- ZrAgZn (I4mm): DFT-r2SCAN G 39 GPa, modulus of elasticity 104 GPa
- Mo<sub>2</sub>Be (I4/mcm), (3 1 2) facet: DFT-r2SCAN surface energy σ 3.22 J m-2
- Sc<sub>2</sub>Ni<sub>12</sub>P<sub>7</sub> (P-6): DFT-r2SCAN volume 11.7 Å³ per atom; vs measured: volume 12.20 Å³/atom (295 K, diffraction)
- SrSn<sub>3</sub>O<sub>4</sub> (P-62c): HSEsol heat of formation -1.73 eV atom⁻¹
- Ho<sub>2</sub>AlS (Cmcm): r2SCAN+rVV10 G 46 GPa, modulus of elasticity 116 GPa
- SrMgCl<sub>4</sub> (I4<sub>1</sub>/a), (1 0 3) facet: DFT-r2SCAN surface energy σ 0.30 J m-2
- Sr<sub>7</sub>Mn<sub>7</sub>O<sub>20</sub> (P2/m): r2SCAN+U heat of formation -2.54 eV atom⁻¹
- wurtzite cadmium monosulfide (P6<sub>3</sub>mc), temperature: 300: Boltzmann equation in PBEsol average lattice thermal conductivity at room temperature from the Boltzmann transport equation (PBEsol) 12.57 W/(m·K), phonon thermal conductivity κ<sub>ph</sub> in the direction where it is lowest, from the Boltzmann equation with the PBEsol functional at room temperature 12.18 W/(m·K), κ<sub>L</sub>,max/κ<sub>L</sub>,min at room temperature from the PBEsol phonon BTE 1.10, mean relative phonon linewidth at room temperature (BTE, PBEsol) 0.78 %, relative contribution of phonon coherences to the lattice thermal conductivity at room temperature (BTE, PBEsol) 0.34 %; vs measured: thermal conductivity 0.2 W/(cm K) (300 K)